1. Br1 Cr1 S1 (Pmmn, No. 59): rev-vdW-DF2 atomic volume 22.0 Å³/atom
2. In1 O3 Sc1 (Pna21, No. 33): r²SCAN atomic volume 11.9 Å³/atom
3. ScInGa2O6 (Cm): MACE-MPA-0 (machine-learned potential) atomic volume 12.5 Å³/atom
4. C4 Hf1 Ta3 (P-43m, No. 215): PET-MAD-S 1.6 (machine-learned potential) atomic volume 14.4 Å³/atom
5. Al9 Sr5 (R-3m, No. 166): PET-MAD-S 1.6 (machine-learned potential) atomic volume 25.2 Å³/atom [experiment: volume 25.47 Å³/atom (diffraction)]
6. O4 Ti1 V1 (Pnc2, No. 30): MACE-MPA-0 (machine-learned potential) atomic volume 10.5 Å³/atom
7. Ba4 Hf2 O12 Pb1 Zr1 (I4/mmm, No. 139): SevenNet-l3i5+D3(BJ) (machine-learned potential) atomic volume 15.0 Å³/atom
8. Ge1 O7 Sc2 Si1 (Cm, No. 8): GGA-PBE atomic volume 12.3 Å³/atom
9. MgCdO2 (P3m1): GGA-PBEsol atomic volume 14.0 Å³/atom
10. BaCu2Bi2O8 (R-3): GGA-PBE atomic volume 15.8 Å³/atom
11. Al2 As1 Sb1 (Cm, No. 8): r²SCAN atomic volume 26.1 Å³/atom
12. Al1 F4 Rb1 (P4/mbm, No. 127): PET-MAD-S 1.6 (machine-learned potential) atomic volume 13.7 Å³/atom [experiment: volume 13.74 Å³/atom (diffraction)]
13. MgCd2O3 (Cm): SevenNet-0 (machine-learned potential) atomic volume 15.3 Å³/atom
14. Ga2PAs (C2): GGA-PBE atomic volume 22.2 Å³/atom
15. Cu1 Ru1 Ti1 W1 (P4mm, No. 99): GGA-PBEsol atomic volume 14.0 Å³/atom
16. As2 Ga3 P1 (Cm, No. 8): GFN1-xTB (tight binding) atomic volume 23.4 Å³/atom
17. C3 Ge2 Si3 (Cmm2, No. 35): SCAN atomic volume 13.3 Å³/atom
18. L12 FeNi3: GGA-PBEsol atomic volume 10.6 Å³/atom [experiment: volume 11.14 Å³/atom (diffraction)]
19. Li2 Nb1 O6 Ta1 (Amm2, No. 38): MACE-MPA-0 (machine-learned potential) atomic volume 14.7 Å³/atom
20. MgHg3ZnTe5 (Imm2): GGA-PBEsol atomic volume 32.9 Å³/atom
21. ScTi2N3 (Immm): PET-OMAD-S (machine-learned potential) atomic volume 9.8 Å³/atom
22. Ga2 In2 P3 Sb1 (Fmm2, No. 42): PET-MAD-S 1.6 (machine-learned potential) atomic volume 24.9 Å³/atom
23. BiSb3Te6 (Pm): PET-MAD-S 1.6+D3(BJ) (machine-learned potential) atomic volume 33.4 Å³/atom
24. Bi2 Mn1 Te4 (R-3m, No. 166): MACE-MPA-0+D3(BJ) (machine-learned potential) atomic volume 30.5 Å³/atom [experiment: volume 31.69 Å³/atom (diffraction)]